NdPt2Si2 [I4/mmm]; DFT-PBEsol; net moment 0.7 μB per atom
Ti2GaC [R3m]; SG4; density of states within about 0.4 eV of the Fermi level 0.419 states/eV per atom
LaAuIn3 [I4mm]; DFT-PBEsol; bulk modulus 74 GPa
Sc3Ru2Co [Cmmm]; PET-OMat-S (machine-learned potential); energy of formation -0.5 eV per atom
InSb2Se, atomically thin sheet, 180°-twisted bilayer, Sb-on-Se stacking; DFT (LDA) (remark: doubtful); work function 5.3 eV
Ti2CdAu [P4mm], 1:1 superlattice; DFT (LDA) (remark: doubtful: the average over energy may be far from the value at the Fermi level itself, and can even change the other way); density of states within about 0.4 eV of the Fermi level 0.837 states/eV per atom
ordered CuAl0.5In0.5Br4 [C2], 2:2 superlattice; PET-OMAD-S (machine-learned potential); volume 30 Å³ per atom
Fe2Pt3Ni [P4/mmm]; DFT (r2SCAN); energy of formation -0.3 eV per atom
HfScRu [Pmma], 2:2 superlattice; DFT (r2SCAN); density 9.506 g/cm³; mean distance to the nearest neighbour 2.794 Å; lattice constant a 4.586 Å; lattice constant b 10.75 Å; lattice constant c 9.203 Å; mean distance from Hf to its 8 nearest neighbours 2.950 Å
RhSi (rhodium silicide) [Pnma]; SG4; volume 13 Å³ per atom [measured: RhSi (P21/c): volume = 13.04 Å³/atom (diffraction)]
Pd5Sn [Cmmm]; SevenNet-l3i5 (machine-learned potential); volume 16 Å³ per atom
AgCuAlGaSe2Te2 [P2], 2 + 2 superlattice; hybrid DFT (HSE06); mean distance from Ga to its 4 nearest neighbours 2.539 Å; mean distance from Al to its 4 nearest neighbours 2.519 Å
zircon gadolinium vanadate; hybrid DFT (HSE06) (remark: doubtful: it includes the strain energy of another functional's geometry); energy of formation -3.1 eV per atom
SmScP2 [R-3m]; DFT-PBEsol; lattice constant a 3.890 Å; lattice constant c 18.98 Å; density 5.153 g/cm³; mean distance to the nearest neighbour 2.711 Å; mean distance from P to its 6 nearest neighbours 2.749 Å
ordered Sr1.5Ca1.5Zn [Pmma], 2:2 superlattice; DFT-PBEsol; density of states within about 0.4 eV of the Fermi level 0.987 states/eV per atom
La2FeRuGe2 [P21/m], 2 + 2 superlattice; v2-sregTM; density of states within about 0.4 eV of the Fermi level 0.768 states/eV per atom
Ta4ReWMnCr [Pmm2], 1 + 1 superlattice; PET-OMat-S (machine-learned potential); bulk modulus 239 GPa
NbPtGe [Pnma]; DFT (r2SCAN); density 12.46 g/cm³; mean distance to the nearest neighbour 2.525 Å; lattice constant a 6.521 Å; lattice constant b 3.908 Å; lattice constant c 7.546 Å; mean distance from Pt to its 4 nearest neighbours 2.494 Å [measured: a = 6.447, b = 3.927, c = 7.502 Å (powder XRD, on the paper's own axes)]
ordered PtTe0.5Se0.5S [P3m1], 2:2 superlattice; r²SCAN+rVV10; density of states within about 0.4 eV of the Fermi level 0.223 states/eV per atom
ordered RbAl0.5Ga0.5S2 [C2], 1:1 superlattice; hybrid DFT (HSE06); density 2.507 g/cm³; mean distance to the nearest neighbour 2.532 Å; lattice constant a 12.44 Å; lattice constant b 7.175 Å; lattice constant c 5.876 Å; β of the conventional cell 88.64 °
CoInSn [P4/nbm], 2 + 2 superlattice; MACE-MPA-0 (machine-learned potential); energy of formation 0.0 eV per atom
Zr3Ti3CN2 [P31m], 1 + 1 superlattice; MACE-MPA-0 (machine-learned potential); bulk modulus 140 GPa
Cu2InAlS2TeSe [P1], 1 + 1 superlattice; DFT (r2SCAN); volume 23 Å³ per atom
Fe2CoPdNi4 [P4/mmm], 1:1 superlattice; MACE-MPA-0 (machine-learned potential); bulk modulus 194 GPa
rock-salt yttrium nitride [Fm-3m]; PET-OMat-S (machine-learned potential); energy of formation -1.8 eV per atom [measured: formation enthalpy = -71.5 kcal/mol (fcc, 298 K)]
Mg2YSiGe [Cmme], 2 + 2 superlattice; DFT (r2SCAN); mean distance from Si to its 5 nearest neighbours 2.642 Å
Mn10FeCo [Cmmm], 1:1 superlattice; DFT-PBEsol (remark: doubtful); mean distance from Fe to its 12 nearest neighbours 2.443 Å
BaGaBi [P3m1]; DFT (r2SCAN); energy of formation -0.7 eV per atom
SnGeO4 [Cmmm]; DFT (r2SCAN); hole mass (harmonic mean over directions) 1.374 m_e
Ta4VW [Pmmm], 1:1 superlattice; DFT (r2SCAN); density of states within about 0.4 eV of the Fermi level 1.187 states/eV per atom
CaLaTeSe [P4/mmm], 1:1 superlattice; HSE12; theoretical band gap 0.0 eV
ZrWSe4 [Cm]; HSE06+D3(BJ); density of states within about 0.4 eV of the Fermi level 0.324 states/eV per atom